Calculated properties

GGA-PBEsol gives CaReF₆ [R-3, no. 148] ((11-20) biaxial strain, ε∥ = +2%, ε⊥ = 0) a largest spin moment on one atom of 1.709 μB, an energy relative to the unstrained cell of 2.842 meV/atom and a mean in-plane stress, positive in tension of 1.690 GPa.
MACE-MPA-0 (machine-learned potential) predicts that NbCo₄Al [F-43m, no. 216] (-0.75% uniaxial deformation along [001]) (remark: without LO-TO splitting) has a highest zone-center phonon frequency of 341 cm-1.
MACE-MPA-0 (machine-learned potential) gives Ca₃AlO [Pm-3m, no. 221] a lowest optical phonon at the zone centre (negative if imaginary) of 124.7 cm⁻¹.
DFT-LDA gives HfNb₂N [P4/nmm, no. 129] (remark: doubtful: the average over energy may be far from the value at the Fermi level itself, and can even change the other way) a density of states within about 0.2 eV of the Fermi level of 0.813 states/eV per atom.
RPA@r2SCAN gives CsBrI₂ [R-3m, no. 166] a formation energy of -1.1 eV/atom.
r²SCAN predicts that Ta₂Ti₂GeSi [P4mm, no. 99] (shear strain of +0.75% between the [110] and [001] directions) has a mean distance to the nearest neighbour of 2.609 Å, a shortest distance from Si to its first shell of neighbours of 2.604 Å and a longest distance from Si to its first shell of neighbours of 2.659 Å.
HISS gives Mo₂Pb₃Sb [Fmm2, no. 42] a density of states within about 0.2 eV of the Fermi level of 0.318 states/eV per atom.
GGA-PBEsol gives SrLa₂YRu [P4/mmm, no. 123] a lowest optical phonon at the zone centre (negative if imaginary) of 15.66 cm⁻¹.
In experiments on unstrained LiH (Fm-3m), the volume is 8.45 Å³/atom (diffraction). HSE predicts that LiH (lithium hydride) [R3m, no. 160] (-3% equibiaxial strain in (0001)) has a volume of 8 Å³/atom.
r²SCAN gives Ta₄Nb₄NiPd₃ [I4mm, no. 107] (at p = 6 GPa) (remark: without LO-TO splitting) a highest zone-center phonon frequency of 264 cm-1.
GGA-PBEsol predicts that Ruddlesden-Popper Sr₃Fe₂O₆ (shear strain of +4.5% between the [001] and [110] directions) (remark: not the ground state) has a net magnetic moment of 0.8 μB/atom.
r²SCAN gives NaBi₂TaO₆ [R3, no. 146] ((10-10) biaxial strain, ε∥ = +3%, ε⊥ = 0) an energy relative to the unstrained cell of 10.09 meV/atom and a mean in-plane stress, positive in tension of 3.394 GPa.
In the lab, AuO2F6 (P-1) at ambient pressure shows a volume of 13.27 Å³/atom (diffraction). r2SCAN+D3(BJ) gives AuO2F6 [P-1] (at 4 GPa) a volume of 11 Å³/atom.
r²SCAN predicts that MoRu3Si4 [R3] has a density of 7.986 g/cm³, a mean distance to the nearest neighbour of 2.390 Å, a lattice constant a of 6.692 Å, a lattice constant c of 8.228 Å and a mean distance from the Mo site to its 13 nearest neighbours of 2.714 Å.
mBEEF predicts that CrMn₂Si [Fm-3m, no. 225] has a calculated band gap of 0.0 eV.
GGA-PBEsol gives RbC₂N₂Br [C2/m, no. 12] (-2.25% equibiaxial strain in (001)) a lowest optical phonon at the zone centre (negative if imaginary) of -93.51 cm⁻¹, a mean electronic relative permittivity of 2.311 and a long-wavelength refractive index (mean over directions) of 1.520.
GGA-PBEsol predicts that CsVS₂ [C2/c, no. 15] has a density of states within about 0.2 eV of the Fermi level of 0.576 states/eV per atom, a spin polarisation near the Fermi level of -48.60 %, a shear modulus (Hill average) of 9.39 GPa, a Young's modulus (Hill average) of 24.41 GPa, a largest spin moment on one atom of 0.334 μB and a Poisson's ratio (Hill average) of 0.300.
Experiment gives unstrained CuCNS (Pbca) a volume of 16.53 Å³/atom (diffraction). r²SCAN predicts that 3R β-CuCNS [R3m] (-1% uniaxial strain along [11-20]) has a volume of 17 Å³/atom.
r²SCAN predicts that Na₃CrH₆ [R-3, no. 148] has a formation energy of -0.3 eV/atom.
DFT-LDA gives HfZrTiSe6 [P312] a density of states within about 0.2 eV of the Fermi level of 0.228 states/eV per atom.
B3PW91 gives RbHgF [P4/nmm] (on the lattice of CsHgF) a calculated band gap of 2.4 eV.
DFT-LDA gives WMnIrRh [I-4m2] (remark: not the ground state) a density of states within about 0.2 eV of the Fermi level of 1.008 states/eV per atom, a mean Fermi velocity of 3.413 10⁵ m/s, a spin polarisation near the Fermi level of 12.34 % and a largest spin moment on one atom of 2.396 μB.
HSE gives C15 NbCo₂ ((001) biaxial strain, ε∥ = +3%, ε⊥ = 0) (remark: without LO-TO splitting) a highest zone-center phonon frequency of 351 cm-1.
r²SCAN predicts that PdAgO₂ [Pmmm, no. 47] has a lattice constant a of 2.999 Å, a lattice constant b of 3.352 Å, a lattice constant c of 5.423 Å, a density of 7.503 g/cm³, a mean distance to the nearest neighbour of 2.048 Å and a mean distance from Ag to its 4 nearest neighbours of 2.169 Å.
r2SCAN+D4 predicts that CuBC₄N₄ (copper(I) tetracyanoborate) [P-43m, no. 215] (-2.4% equibiaxial strain in (001)) has a volume of 15 Å³/atom.
r²SCAN predicts that CsRbMg₂Sb₂ [P4mm, no. 99] has a formation energy of -0.7 eV/atom.
PET-OMat-S (machine-learned potential) gives RuCoAl [Cmcm, no. 63] a bulk modulus of 182 GPa.
r2SCAN+D3(BJ) gives NbWSSe₃ [P3m1, no. 156] a volume of 21 Å³/atom.
HSE gives MgZn4Se2Te3 [I-4m2] (+2.4% uniaxial strain along [001]) a lattice constant a of 4.234 Å, a lattice constant c of 30.65 Å, a density of 4.996 g/cm³, a mean distance to the nearest neighbour of 2.595 Å, a shortest distance from Mg to its first shell of neighbours of 2.595 Å and a longest distance from Mg to its first shell of neighbours of 2.595 Å.
CHGNet 0.3.0 (machine-learned potential) predicts that YGaCO [R-3m, no. 166] (under uniaxial strain of -4.5% in the [1-100] direction, other dimensions fixed) has an energy relative to the unstrained cell of 18.32 meV/atom and a uniaxial stress, positive in tension of -9.919 GPa.
HISS+SOC gives CdAu₂Al [P4/mmm, no. 123] a calculated band gap of 0.0 eV.
HSE predicts that Sr₂Au [Fm-3m, no. 225] has a density of states within about 0.2 eV of the Fermi level of 0.789 states/eV per atom and a mean Fermi velocity of 5.038 10⁵ m/s.